r²SCAN predicts that barium lutetium silver oxide (Ba2LuAgO4) (space group P4/mmm, no. 123) (fixed Ba2ScAgO4 cell) has a theoretical Eg of 1.25 eV.

HSE06+BSE predicts that cadmium tin chloride (CdSnCl6) (space group R-3, no. 148) has a binding energy of the lowest Q = 0 exciton of 0.699 eV, an excitation energy of the lowest-lying bright excitonic state of 2.720 eV and a refractive index n at 589 nm with electron-hole interaction of 2.161.

rVV10 gives Pt2Se2ClF3 (space group P1, no. 1) (remark: doubtful) a mean distance between the Se site and its first-shell neighbors of 1.932 angstrom.

r2SCAN+D3(BJ)-ATM predicts that stannite Ag2ZnSiSe4 (space group I-42m) has a V/N of 23.8 A^3/atom.

GGA-PBEsol gives Ba2Ca3Ge (space group R-3m) (remark: without LO-TO splitting) a highest phonon wavenumber at q = 0 (without LO–TO splitting) of 216 1/cm.

r²SCAN predicts that stannite copper manganese tin sulfide (space group I-42m, no. 121) (biaxially strained by +1.5% in the (110) plane) has a unit cell dimension a of 5.493 angstrom, a unit cell dimension c of 10.96 angstrom, a theoretical density of 4.307 g/cm^3, an average distance from each atom to its closest neighbor of 2.347 angstrom, a shortest Cu–X distance (X in the first shell) of 2.316 angstrom and a longest Cu–X distance (X = first-shell neighbor) of 2.322 angstrom. Experimentally, unstrained Cu2MnSnS4 (tetragonal, I-42m) has a = 5.548 Å and a density of 4.343 g/cm³ (X-ray density).

HSE gives chalcopyrite copper gallium sulfide (space group I-42d, no. 122) (uniaxial [110] strain of -3%, laterally clamped) (remark: without LO-TO splitting) a highest phonon wavenumber at q = 0 (without LO–TO splitting) of 380 1/cm. Experiment gives unstrained CuGaS2 (chalcopyrite, I-42d) a highest zone-centre phonon of 372 cm⁻¹ (Raman spectroscopy).

AK13 gives sodium cadmium phosphide (NaCdP) (space group P4/nmm, no. 129) an electron effective mass m* of 0.38 m_e.

HSE gives Sc4HfTiIn6 intermetallic (space group I4/mmm, no. 139) (biaxially strained by +1.5% in the (001) plane) (remark: doubtful) an E(ε) − E(0) of 4.569 meV atom⁻¹ and a ⟨σ∥⟩ (tension positive) of 2.113 GPa.

DFT-LDA gives Hg2SSe (space group I-42d, no. 122) a formation energy of -0.29 eV per atom.

GGA-PBEsol predicts that tin lead oxide (SnPb3O4) (space group I4mm, no. 107) (remark: doubtful: it relaxed to a cell whose proportions differ from the given one's by over 8%) has a V/N of 19.4 A^3/atom.

r2SCAN+D3(BJ)-ATM gives magnesium mercury zinc telluride (MgHg2ZnTe4) (space group R3m, no. 160) an electron effective mass m* of 0.05 m_e.

GGA-PBEsol predicts that RbBaBi intermetallic (space group P4/nmm, no. 129) (remark: doubtful) has an orientationally averaged electronic relative permittivity εr,∞ of 6.587, a direction-averaged lattice contribution to the thermal conductivity at 300 K of 0.944 W m⁻¹ K⁻¹, a κph(300 K) perpendicular to the c axis of 1.036 W m⁻¹ K⁻¹, a phonon thermal conductivity along the c-axis at 300 K of 0.760 W m⁻¹ K⁻¹, an isotropic average of the lattice thermal conductivity tensor at 300 K in the absence of isotopic disorder of 0.945 W m⁻¹ K⁻¹ and a directionally averaged long-wavelength refractive index of 2.566.

HSE gives LaCo2SbAs (space group Fmm2, no. 42) a net spin moment of 0.76 μB/atom.

vdW-DF-cx gives molybdenum iridium silicide (Mo2IrSi3) (space group P4/mmm, no. 123) (biaxially strained by +3% in the (110) plane) a density of states N(E) averaged over approximately EF ± 0.2 eV of 0.685 states/eV per atom, an E(ε) − E(0) of 21.47 meV atom⁻¹ and a ⟨σ∥⟩ (tension positive) of 7.712 GPa.

PET-OMat-S (machine-learned potential) gives zinc molybdenum nitride (ZnMoN2) (space group P63mc, no. 186) a formation energy of -0.34 eV per atom.

r²SCAN predicts that Ga2Al2BP5 (space group R3m, no. 160) has a directionally averaged hole effective mass (harmonic mean) of 0.281 m_e.

HSE gives LuTi2Al2Ga2 intermetallic (space group Imm2, no. 44) a V/N of 17.6 A^3/atom.

r²SCAN predicts that Mg2InSc3Cu6 (space group Immm) has a theoretical density of 5.870 g/cm^3, an average distance from each atom to its closest neighbor of 2.721 angstrom, a unit cell dimension a of 4.487 angstrom, a b lattice parameter of 6.351 angstrom, a unit cell dimension c of 13.49 angstrom and an average bond length from Mg to its 8 closest atoms of 2.722 angstrom.

optB86b-vdW predicts that bismuth telluride (space group Pnma, no. 62) (remark: doubtful: it includes the strain energy of another functional's geometry) has a formation energy of -0.18 eV per atom. Experimentally, Bi2Te3 (hexagonal, R-3m) has a formation enthalpy of -78.7 kJ/mol (298 K).

N12 predicts that Rb6OTe2 (space group Fm-3m, no. 225) (fixed Cs6OTe2 cell) has a ne − no of 0.000.

PET-OMat-S (machine-learned potential) predicts that Mn2FeAl intermetallic (space group F-43m, no. 216) has a Hill-averaged shear modulus GH of 97.01 GPa, a Young's modulus (Voigt–Reuss–Hill average) of 230.9 GPa, an elastic modulus C11 of 207.1 GPa, an elastic modulus C12 of 82.62 GPa, an elastic modulus C44 of 130.6 GPa and a VRH Poisson's ratio of 0.190.

DFT-LDA gives magnesium cadmium zinc telluride (MgCdZn2Te4) (space group I-4, no. 82) a directionally averaged hole effective mass (harmonic mean) of 0.212 m_e and a ΔH_mix relative to MgZnTe2 (I-42d) and CdZnTe2 (I-42d) of 0.412 meV atom⁻¹.

r2SCAN+rVV10+SOC predicts that CdHg2ZnTe4 (space group P-4m2) (+1% biaxial strain in the (110) plane) has an E(ε) − E(0) of 0.886 meV atom⁻¹ and a ⟨σ∥⟩ (tension positive) of 0.427 GPa.